First-principles data

Q: What does N12 give for monoclinic ordered GaSb0.25As0.75 in Cm?
A: The formation energy per atom is -0.25 eV per atom.

Q: What does rev-vdW-DF2 give for InSbSeTe2 in R3m?
A: The volume is 30.1 Å³/atom.

Task: estimate the WC result for monoclinic Sr2BiNbO6 in C2/m.
Answer: computed electronic band gap 1.95 eV

Task: estimate the r²SCAN+rVV10 result for monoclinic SnMoSe4 in Cm.
Answer: average DOS within approximately ±0.2 eV of the Fermi level 0.410 states/eV per atom

Q: What does r²SCAN+D3(BJ) give for monoclinic C7H3F2N in P2_1/m?
A: The formation energy per atom is -0.28 eV per atom.

Q: What does DFT (LDA) give for orthorhombic ordered Zr0.75Ti0.25O2 in Pmm2 (remark: doubtful)?
A: The me* is 2.54 m0.

Task: estimate the GAM result for beta-Mn2V2O7 (-2.4% biaxial strain in the (001) plane, other dimensions held).
Answer: lowest zone-center optical phonon frequency (negative if imaginary) 46.58 1/cm

Q: What does r²SCAN+D3(BJ) give for cubic SO2 in Fm-3m?
A: The volume is 9.6 Å³/atom.
When SO2 (Aea2) is measured, the volume is 18.45 Å³/atom (143 K, diffraction).